DFT results

With r²SCAN, we obtain for MnGa2 (P4/mmm, #123) an enthalpy of formation of -0.16 eV/atom. Calculations on Hf3CoSi3 (C2/m, #12) with r²SCAN yield a ρ_calc of 10.16 g cm⁻³, an energy relative to the most stable decomposition products of 1 meV per atom, an E_coh per atom of 6.28 eV/atom and a density of states at the Fermi level of 0.35 per eV per atom. With r2SCAN+rVV10, we obtain for I4/mmm Ba2ZrO4 (001) on top of F-43m InAs (110) an ideal work of separation of 0.596 J/m^2, a minimum distance across the interface d_min of 2.15 angstrom and an interface dipole of -2.58 eV. With r2SCAN+rVV10 with HSE06 band edges, we obtain for P-3m1 SrMg2N2(0001) on F-43m BeSe(111)A, fit 2 a hole barrier from the film into the substrate of -0.311 eV and an electron barrier from the substrate into the film of -0.702 eV. Calculations on Fm-3m Ni (110) on top of Pm-3m NiAl (110) with r2SCAN+rVV10 yield an ideal work of separation of 3.70 J/m^2, a minimum distance across the interface d_min of 2.30 angstrom and a Φ(film) − Φ(substrate) of -0.586 eV. With r2SCAN+rVV10, we obtain for Pm-3m HoRh (110) on top of Fm-3m PbSe (100) (remark: this method failed a lab check: work of separation) an ideal work of separation of 1.60 J/m^2. Calculations on Cmcm Pd3Te2(010) on P4/nmm SrTiN2(001) with r2SCAN+rVV10 with HSE06 band edges (remark: this method failed a lab check: a barrier's change between two metals on one substrate) yield a φBn of 0.957 eV and a φBp of 0.960 eV. With r²SCAN, we obtain for Li2CuSn (F-43m, #216) a work of adhesion to MgO(001) (r2SCAN) of 0.33 J/m^2, a r2SCAN interfacial energy with MgO(001) of 1.60 J/m^2 and a r2SCAN ratio of work of adhesion on MgO(001) to work of cohesion of 0.20. With r2SCAN+rVV10 with HSE06 band edges, we obtain for R-3m RbYS2 (10-14)/P3_221 SiO2 (10-10) a hole barrier from the film into the substrate of 4.48 eV and an electron barrier from the substrate into the film of -0.163 eV. Calculations on a (101)-oriented surface of MnFeGa (Pnma, #62) with r²SCAN yield a work function Φ of 4.23 eV. With r2SCAN+rVV10 with HSE06 band edges, we obtain for a P-62m TaN (10-10)/R-3m Ba3P2O8 (01-15) stack (remark: this method failed a lab check: a barrier's change between two metals on one substrate) a φBn of 2.60 eV and a φBp of 4.45 eV. Calculations on the junction between Ba0.5Pb0.5SnO3 and SrSnO3, strained to BaTiO3 (001) with a dielectric-dependent hybrid + SOC (remark: this method failed a lab check: barrier for electrons) yield an electron barrier from the first layer into the second layer of 0.501 eV. Calculations on Fm-3m CaSe (100)/Fm-3m GeTe (100) with r2SCAN+rVV10 with HSE06 band edges yield a hole barrier from the film into the substrate of -1.62 eV and an electron barrier from the substrate into the film of 0.949 eV. With HSE06 + SOC, we obtain for the junction between Si and SiGe (40.625% Ge), strained to Si0.625Ge0.375 (001) an electron barrier from the first layer into the second layer of 0.348 eV, a hole barrier from the first layer into the second layer of -0.239 eV, a calculated energy gap of the first layer of 0.875 eV and a calculated energy gap of the second layer of 0.984 eV. With r²SCAN, we obtain for pyrochlore Ca2Nb2O7 a strain ε of the best symmetry-retaining coincidence lattice with 4H-SiC(0001) of 16.6 %, an ε_misfit on 4H-SiC(0001) (best simple match with symmetry retained) of 16.6 % and a lattice mismatch strain on 4H-SiC(0001) (best simple match) of 16.6 %. Calculations on P63mc BeO(10-10) on P63/mmc InSe(0001) with r2SCAN+rVV10 with HSE06 band edges yield a hole barrier from the film into the substrate of -2.86 eV and an electron barrier from the substrate into the film of 5.62 eV. With r2SCAN+rVV10, we obtain for Im-3m Li (110) on top of Fm-3m Fe3Al (110), coincidence cell 2 an ideal work of separation of 2.01 J/m^2, a minimum distance across the interface d_min of 2.54 angstrom and a Φ(film) − Φ(substrate) of -1.57 eV. With r2SCAN+rVV10, we obtain for Cmcm SnSe (010) on top of P6_3/mmc MoSe2 (0001) an ideal work of separation of 0.446 J/m^2, a minimum distance across the interface d_min of 3.47 angstrom and an interface dipole of -0.225 eV. Calculations on Fd-3m Si (111)/R-3m Bi2Te2S (0001) with r2SCAN+rVV10 with HSE06 band edges yield a hole barrier from the film into the substrate of 0.562 eV and an electron barrier from the substrate into the film of 1.44 eV. With HSE06, we obtain for Mg2ZnO3 (Immm, #71) a calculated energy gap of 4.78 eV. Calculations on the amorphous HfO2–CoRu interface with r2SCAN with HSE06 band edges (remark: a learned potential made the glass; doubtful) yield a φBp of 3.47 eV. With r2SCAN+rVV10, we obtain for Fm-3m Pt(110) on P-3m1 CaI2(0001) a minimum distance across the interface d_min of 2.63 angstrom and an interface dipole of 1.15 eV. With r2SCAN+rVV10 with HSE06 band edges, we obtain for a Fm-3m TiN (100)/P-43n Ag3PO4 (100) stack (remark: this method failed a lab check: a barrier's change between two metals on one substrate) a φBn of 0.348 eV and a φBp of 1.42 eV. With HSE06 + SOC, we obtain for In0.625Al0.375Sb/In0.6875Ga0.3125As0.0625Sb0.9375 on In0.625Al0.375Sb(001) (remark: a layer has next to no gap) an electron barrier from the first layer into the second layer of -0.557 eV, a hole barrier from the first layer into the second layer of -0.154 eV, a calculated energy gap of the first layer of 0.759 eV and a calculated energy gap of the second layer of 0.0474 eV. With r2SCAN+rVV10 with HSE06 band edges, we obtain for Fm-3m K2Pt(111) on P63/mmc Al5C3N(0001) a hole barrier from the film into the substrate of 0.564 eV and an electron barrier from the substrate into the film of 0.0875 eV. Calculations on Fm-3m RbBr (100) on top of P4_12_12 TeO2 (100) with r2SCAN+rVV10 yield an ideal work of separation of 0.325 J/m^2, a minimum distance across the interface d_min of 2.77 angstrom and an interface dipole of 0.229 eV. With r2SCAN with hybrid band edges, we obtain for an amorphous B0.7Si0.3O1.65/4H-SiC gate stack (remark: a learned potential made the glass) a valence band offset (VBO, barrier for holes) of 3.43 eV. Calculations on Nb5Se4 (I4/m, #87) with r²SCAN yield an enthalpy of formation of -0.80 eV/atom. With r2SCAN+rVV10, we obtain for Pnma Cr3C (010) on top of P6_3/mmc Hf2S (0001) an ideal work of separation of 4.84 J/m^2, a minimum distance across the interface d_min of 2.43 angstrom and a Φ(film) − Φ(substrate) of -0.0482 eV. With r2SCAN+rVV10, we obtain for F-43m GaP(110) on Pbcn MgNb2O6(100) an ideal work of separation of 0.815 J/m^2, a minimum distance across the interface d_min of 1.99 angstrom and an interface dipole of 1.36 eV. With r2SCAN+rVV10 with HSE06 band edges, we obtain for C2/m AlNbO4(110) on P63/mmc MoTe2(0001) a hole barrier from the film into the substrate of -2.86 eV and an electron barrier from the substrate into the film of 1.05 eV. With r²SCAN, we obtain for Zr3Co (Cmcm) a volume per atom of 19.9 Å³/atom. In experiments on it, the volume is 19.83 Å³/atom (diffraction).